Computed values

formula  symmetry  case  functional  calculated E_gap [eV]  experiment
YScIn₂N₄  Pmm2  Pmm2 order with 46% unlike pairs  RPBE  1.4  -
CdZnTe₂  P3m1  +1.6% uniaxial strain along [1-100]  HSE06@PBE  1.5  -
CoRu₂  Fm-3m  -  optB86b-vdW  0.0  -
cuprous bromide (CuBr)  Pa-3  at 4 GPa  DFT-HSE06  1.9  CuBr (zincblende, F-43m) at ambient pressure: band gap = 3.0 eV (direct, approximate)
cubic barium tin oxide  Pm-3m  -  GW (G0W0 from PBE)  2.0  band gap = 3.1 eV (perovskite)
B2 VFe  -  -1.5% biaxial strain in the (001) plane, other dimensions held  DFT (LDA)  0.0  -
ZrWTe8  P422  -  DFT-HSE06  0.0  -
diantimony pentoxide (Sb₂O₅)  P2₁/c  at 2.5 GPa  DFT-PBEsol  0.5  Sb2O5 (phase not stated): band gap = 3.0 eV (anodic passive film on the metal)
IrCu₃  Cmmm  -  PW91  0.0  -
Zr₂As₃PS₁₂  Pm  +2.25% shear strain between [001] and [010]  DFT-PBE  0.9  -
SnV₄Ge₅  Imm2  -  vdW-DF-cx  0.0  -
Mo₂S₃Te  P3m1  -  GW (G0W0 from PBE)  0.7  -
NiPS3  C2/m  -  PBE+D2  0.4  optical gap = 1.8 eV (roughly, the onset of absorption above weak d–d peaks, between 10 and 400 K, by spectroscopic ellipsometry, on a single crystal)
cubic BZO  -  +2.25% uniaxial strain along [001]  HSE06@PBE  4.9  unstrained BaZrO3 (cubic perovskite, Pm-3m): band gap = 5.3 eV
In₂GaP₃  P3m1  -  HSE06@PBE  1.3  -
GeSiO₄  Cmmm  +2% biaxial strain in the (001) plane  GW (G0W0 from PBEsol)  5.3  -
GaAlAsSb  Pmm2  -  DFT-HSE06  0.8  -
Au₂CuCl₃  P-3m1  -  DFT-PBEsol  0.0  -
GeSi₂  P-3m1  +3.6% biaxial strain in the (0001) plane, other dimensions held  DFT-PBE  0.4  -
SnSiO4  Cmmm  on the lattice of TiSiO4  HSEsol  4.6  -
GeSi3  Cm  +1.5% uniaxial strain along [100], other dimensions held  GLLB-SC  0.9  -
Re₂S₃Se  P3m1  on the lattice of W2S3Se  rev-vdW-DF2  0.0  -
Ga₂AlP₃  I-4m2  -  HSE06@PBE  2.3  -
Rb₂NiTe₂  Immm  +4.5% shear strain between [100] and [010]  r2SCAN+rVV10  0.7  -
PbZr₃O₄F₆  Fm-3m  +1.5% biaxial strain in the (001) plane, other dimensions held  DFT-PBEsol  2.8  -
Be₂ZnH₆  C222  -  HSE06@PBE  6.4  -
HfTiO4  R-3m  on the lattice of HfZrO4  DFT-r2SCAN  1.7  HfTiO4 (orthorhombic, Pbcn): optical gap = 3.42 eV (nanostructure, nanocrystalline sputtered film, allowed indirect transition, optical transmission)
CuAu-ordered Ga₂SbAs  P-4m2  +3.38% shear strain between [110] and [001]  DFT-PBEsol  0.0  unstrained GaAs0.5Sb0.5 (alloy, F-43m): band gap = 0.81 eV
Ga₂AlAs₃  P3m1  -  DFT (LDA)  0.8  -
BaSrPb2O6  Imm2  +3% shear strain between [100] and [010]  PBE0@PBE  1.5  -
Ge₃Si₃N₈  R3  -1.2% biaxial strain in the (0001) plane  GLLB-SC  4.7  -
GeSn₂N₄  P2₁/m  -  DFT-HSE06  1.6  -